Calculated properties

With HSE06, we obtain for Lu4Li4Na2O9 (#12) a volume per atom of 12 Å^3/atom.
Calculations on PbNi2V2O8 (lead nickel vanadate) (#110) with r2SCAN+U yield a volume per atom of 12 Å^3/atom.
Experimentally, GaS (P63/mmc) has a volume of 21.57 Å³/atom (diffraction). Calculations on hexagonal gallium(II) sulfide with r²SCAN yield a volume per atom of 23 Å^3/atom.
With r2SCAN+rVV10, we obtain for Be3TeSe2 (#144) a volume per atom of 19 Å^3/atom.
As measured, Mg2Y (P63/mmc) has a volume of 25.65 Å³/atom (diffraction). With r²SCAN, we obtain for Mg2Y (#227) a volume per atom of 26 Å^3/atom.
With r²SCAN, we obtain for Ti2VWC4 (P2/m) a volume per atom of 10 Å^3/atom.
Calculations on Be2CuBS4 (#111) with r²SCAN yield a volume per atom of 14 Å^3/atom.
As measured, Sr2PbO4 (Pbam) has a volume of 15.47 Å³/atom (diffraction). Calculations on Sr2PbO4 (strontium orthoplumbate) (#55) with r²SCAN yield a volume per atom of 16 Å^3/atom.
With r2SCANh, we obtain for Rb3Hf3Ge3TaO16 (#160) a volume per atom of 21 Å^3/atom.
With r²SCAN, we obtain for Ta4SrO8 (#8) a volume per atom of 13 Å^3/atom.
With GGA-PBEsol, we obtain for ZnNb2N (#194) a volume per atom of 14 Å^3/atom.
Calculations on CdCuBS3 (#9) with r2SCAN+rVV10 yield a volume per atom of 18 Å^3/atom.
Calculations on CdIr2Se4 (P-3m1) with r²SCAN yield a volume per atom of 24 Å^3/atom.
With r²SCAN, we obtain for Tl2Pd3S2 (#166) a volume per atom of 20 Å^3/atom.
In the lab, Cu2O (Pn-3m) shows a volume of 12.97 Å³/atom (diffraction). Calculations on Cu2O (cuprous oxide) (#227) with r²SCAN yield a volume per atom of 24 Å^3/atom.
Calculations on InNaSb4 (#22) with r2SCAN+rVV10 yield a volume per atom of 34 Å^3/atom.
With r²SCAN, we obtain for W2VCa2Rb3O12 (#15) a volume per atom of 19 Å^3/atom.
With r²SCAN, we obtain for CsVW2N6 (I41/a) a volume per atom of 20 Å^3/atom.
With HSE06, we obtain for Cu2PbGeS4 (#121) a volume per atom of 21 Å^3/atom.
With r²SCAN, we obtain for W3Si2 (#139) a volume per atom of 14 Å^3/atom.
With HSE06+D3, we obtain for CdGeS2 (#166) a volume per atom of 19 Å^3/atom.
Calculations on Cu4S5 (#121) with r2SCAN+rVV10 yield a volume per atom of 15 Å^3/atom.
Experiment gives BaSb2O6 (P-31m) a volume of 15.59 Å³/atom (294 K, diffraction). With r²SCAN, we obtain for BaSb2O6 (barium antimonate) (#162) a volume per atom of 16 Å^3/atom.
Experiment gives Be2BO3F (C2/c) a volume of 10.13 Å³/atom (diffraction). Calculations on γ-Be2BO3F with r²SCAN yield a volume per atom of 10 Å^3/atom.
With r²SCAN, we obtain for CuPtAs (#12) a volume per atom of 16 Å^3/atom.
Calculations on Ag3Ge (#59) with r²SCAN yield a volume per atom of 17 Å^3/atom.
With r²SCAN, we obtain for Cd3Hg3RbGeAs3S12 (#146) a volume per atom of 26 Å^3/atom.
Calculations on OsRu2Ti3P3 (#38) with r2SCAN+rVV10 yield a volume per atom of 14 Å^3/atom.
Calculations on Al2GaTlAs4 (#31) with r2SCAN+rVV10 yield a volume per atom of 24 Å^3/atom.
In experiments on Ca (Fm-3m), the volume is 43.63 Å³/atom (299 K, diffraction). With r²SCAN, we obtain for Ca (Im-3m) a volume per atom of 43 Å^3/atom.
Calculations on Pt3CdO4 (#223) with r²SCAN yield a volume per atom of 12 Å^3/atom.
With r²SCAN, we obtain for Ti3SiC3 (#186) a volume per atom of 11 Å^3/atom.